Calculated properties

1. cubic AlAuScZn (space group F-43m, #216): DFT-r2SCAN wavenumber of the lowest-lying optical phonon at the Brillouin zone centre (negative if imaginary) 104.1 cm-1, average distance an electron travels between collisions at 300 K 5.334 nm
2. rhombohedral BaBi2Hf (space group R-3m, #166), +2% biaxial strain in the (0001) plane, other dimensions held: r²SCAN+SOC density of states within about 0.2 eV of the Fermi energy 0.229 states/eV per atom, ⟨vF⟩ 5.293 10⁵ m/s, strain energy 8.581 meV per atom, mean biaxial stress (tension positive) 1.940 GPa
3. cubic Cu4LaPt (space group F-43m, #216): DFT-HSE06 V/N 15.7 Å³ per atom
4. tetragonal CuK2RbSe2 (space group I4/mmm, #139): PBEsol+D3 (remark: doubtful) hole effective mass (harmonic mean over directions) 2.698 m_e
5. rhombohedral AlBiLaO6Ru (space group R3, #146), at 3 GPa: DFT-r2SCAN wavenumber of the lowest-lying optical phonon at the Brillouin zone centre (negative if imaginary) -873.9 cm-1
6. trigonal AsGa6N5 (space group P31m, #157): DFT-r2SCAN wavenumber of the lowest-lying optical phonon at the Brillouin zone centre (negative if imaginary) 117.1 cm-1
7. monoclinic Ge2Se3Sn2Te (space group Pm, #6), +1.5% uniaxial strain along [010]: TASK calculated energy gap 1.14 eV
8. cubic PdV2 (space group Fd-3m, #227): rSCAN (remark: doubtful: it includes the strain energy of another functional's geometry) energy relative to the P4/nmm phase 145.6 meV per atom
9. La4CoIr3Ge4 (space group I-42m): DFT-HSE06 density of states within about 0.4 eV of the Fermi energy 0.318 states/eV per atom, spin polarisation of the electronic states near the Fermi level 3.50 %, highest spin moment of any atom 1.759 μ_B, energy relative to the composition-weighted average of LaCoGe and LaIrGe in their P4/nmm forms 24.73 meV per atom
10. AgBSe2 (space group I-42d): DFT-PBEsol wavenumber of the lowest-lying optical phonon at the Brillouin zone centre (negative if imaginary) 22.41 cm-1, orientationally averaged electronic relative permittivity εr,∞ 9.406, directionally averaged long-wavelength refractive index 3.067
11. rhombohedral AlIn2LaO6 (space group R-3, #148): DFT-PBEsol (remark: without LO-TO splitting) maximum zone-center phonon frequency (no LO-TO splitting) 594 cm-1
12. TiSi2-type Ge2Ti, -1.5% uniaxial strain along [001], other dimensions held: DFT (LDA) wavenumber of the lowest-lying optical phonon at the Brillouin zone centre (negative if imaginary) 94.12 cm-1
13. monoclinic Ba2Cd2Cu2S5 (space group C2/m, #12), +1% uniaxial strain along [001]: PET-OMAD-S+D3(BJ) (machine-learned potential) V/N 21.3 Å³ per atom
14. orthorhombic Al3AsInP3 (space group Amm2, #38): DFT-PBEsol calculated energy gap 0.82 eV
15. monoclinic Bi2MgO6 (space group C2/m, #12): DFT-r2SCAN electron effective mass 0.22 m_e
16. hexagonal MoN2 (space group P-6m2, #187), +0.75% biaxial strain in the (0001) plane: DFT (LDA) strain energy 2.043 meV per atom, mean biaxial stress (tension positive) 5.042 GPa
17. KHS (space group R3m): DFT-PBEsol V/N 22.3 Å³ per atom
18. HgZnS2 (space group R3m): DFT-r2SCAN (remark: without LO-TO splitting) maximum zone-center phonon frequency (no LO-TO splitting) 335 cm-1
19. spinel MgO4V2 (space group Fd-3m, #227): MS-B86bl (remark: not the ground state) density of states within about 0.4 eV of the Fermi energy 0.494 states/eV per atom, spin polarisation of the electronic states near the Fermi level 99.33 %, highest spin moment of any atom 1.859 μ_B [measured: ordered moment = 0.47 μB (for V, the component along c, at a low temperature, by neutron diffraction, on a single crystal)]
20. D022 Al3V: DFT-PBEsol density of states within about 0.4 eV of the Fermi energy 0.291 states/eV per atom
21. hexagonal GePtTi (space group P63mc, #186): DFT-PBEsol wavenumber of the lowest-lying optical phonon at the Brillouin zone centre (negative if imaginary) 76.34 cm-1, phonon-induced electrical resistivity parallel to the basal plane at 300 K 48.98 uOhm cm, phonon contribution to the c-axis resistivity at 300 K 92.03 uOhm cm, λ 0.312, average distance an electron travels between collisions at 300 K 13.53 nm [measured: GePtTi (Pnma): resistivity = 1085 μΩ cm (polycrystal, 300 K, four-probe)]
22. tetragonal As4CdIn2Sn (space group I-42m, #121): DFT-HSE06 calculated lowest direct band-gap energy E_dir 0.323 eV
23. Heusler Ru2SiV: r²SCAN-L (remark: not the ground state) net magnetic moment μ 0.25 μ_B/atom
24. LiLa2NbO6 (space group P21/c), +1.5% shear strain between [001] and [010]: BEEF-vdW calculated lowest direct band-gap energy E_dir 3.488 eV
25. rhombohedral Al2As3In2P (space group R3m, #160): DFT-PBEsol ΔHf -0.30 eV per atom
26. tetragonal BLiSe2 (space group I-42d, #122): DFT-r2SCAN V/N 17.8 Å³ per atom
27. monoclinic SSe2Si2Te (space group Cm, #8): vdW-DF2 ΔHf -0.32 eV per atom
28. orthorhombic AgC2N3 (space group Cmcm, #63): HSE06+D3 calculated lowest direct band-gap energy E_dir 4.727 eV
29. monoclinic Li2MgSSe3Si (space group Cm, #8): DFT-PBEsol electron effective mass 0.25 m_e
30. hexagonal AsBaGe (space group P-6m2, #187): DFT-PBEsol (remark: doubtful) density of states within about 0.2 eV of the Fermi energy 0.463 states/eV per atom, ⟨vF⟩ 6.175 10⁵ m/s
31. rhombohedral Cd8S6SeTe (space group R3m, #160), -2% uniaxial strain along [0001]: DFT-HSE06 V/N 26.8 Å³ per atom
32. tetragonal BrSbZn2 (space group I-42d, #122): DFT-PBEsol arithmetic mean of the Voigt and Reuss shear moduli 12.17 GPa, VRH-averaged elastic modulus E 32.68 GPa, second-order elastic constant C11 41.79 GPa, second-order elastic constant C12 32.71 GPa, second-order elastic constant C13 27.74 GPa